Calculated properties

| Formula | Space group | Case | Method | Remark | Result | measured |
|---|---|---|---|---|---|---|
| Co9 Mo1 Ta2 | R3m | - | LDA | - | density of states within about 0.4 eV of the Fermi level 0.967 states/eV per atom | - |
| As1 Ga5 Sb4 | Imm2 | +0.75% uniaxial strain along [100] | PBE+D3 | doubtful: the gap is so narrow that the bands may be crossed or inverted | calculated smallest direct gap 0.019 eV | unstrained GaAs0.2Sb0.8 (alloy, F-43m): band gap 0.68 eV (polycrystal, 300 K, optical) |
| alpha-molybdenum diboride | P6/mmm | - | PBEsol | - | energy of formation -0.34 eV per atom | formation enthalpy -0.332 eV/atom (hexagonal, 298 K) |
| Ti2 W5 | Fmmm | - | EAM (force field) | without LO-TO splitting | top optical phonon 279 cm⁻¹ | - |
| hexagonal-diamond germanium | - | -0.75% uniaxial strain along [11-20] | Tersoff (force field) | without LO-TO splitting | top optical phonon 335 cm⁻¹ | unstrained Ge (4-layer polytype, P63/mmc): highest zone-centre phonon 299 cm⁻¹ (powder, Raman) |
| C1 Ge1 Si2 | Pmm2 | - | PBEsol | - | density of states within about 0.2 eV of the Fermi level 0.161 states/eV per atom; mean Fermi velocity 5.218 10⁵ m/s | - |
| Al2PAs | R3m | - | PBEsol | - | static permittivity 11.0 | - |
| NbFeSb | F-43m | - | GW (G₀W₀@PBE) | - | calculated smallest direct gap 0.851 eV | - |